Computed values

Compound  Space group  Theory  net magnetization [Bohr magnetons per atom]  measured
Fe2NiGa  F-43m  GGA-PBEsol  1.2  saturation moment per atom = 1.222 μB (inverse Heusler, Hg2CuTi type, SQUID magnetometry)